Simulation summary

We ran HSE06 on Tl2Ge4O9 (space group P63/m, No. 176) and found that its computed E_g is 4.05 eV.
When TlIn2(BO3)3 (space group C2/c, No. 15) is calculated with DD-r2SCANH with spin-orbit coupling, the computed E_g is 4.89 eV.
We ran r2SCANh on Ca33Mn4GeO38 (space group R3, No. 146) and found that its computed E_g is 3.43 eV.
When NaLiTlMgSbSe4 (space group R3m, No. 160) is calculated with G0W0 with spin-orbit coupling, the computed E_g is 1.16 eV.
When LiBi2Te4 (space group R-3m) is calculated with r2SCAN+rVV10, the computed E_g is 0.00 eV.
When Ca18HfOsMo4O36 (space group P-3, No. 147) is calculated with r²SCAN, the computed E_g is 0.34 eV.
When OsSbS (P21/c) is measured, the band gap is 1.2 eV (powder, 300 K, handbook value). We ran r2SCAN+rVV10 on OsSbS (space group P21, No. 4) and found that its computed E_g is 1.25 eV.
We ran HSE06 on NaSrSiTe (space group P-4, No. 81) and found that its computed E_g is 0.80 eV.
We ran r²SCAN on Sc23MoSe24S24 (space group P1) and found that its computed E_g is 1.15 eV.
When PdAlF6 (space group P-1, No. 2) is calculated with HSE06, the computed E_g is 2.92 eV.
In the lab, Li3AlP2 (Cmce) shows a band gap of 2.45 eV (powder, UV-Vis reflectance). We ran r2SCAN+rVV10 on Li3AlP2 (space group Cmce, No. 64) and found that its computed E_g is 1.84 eV.
When MgBe2F6 (space group C2/c, No. 15) is calculated with HSE06, the computed E_g is 9.76 eV.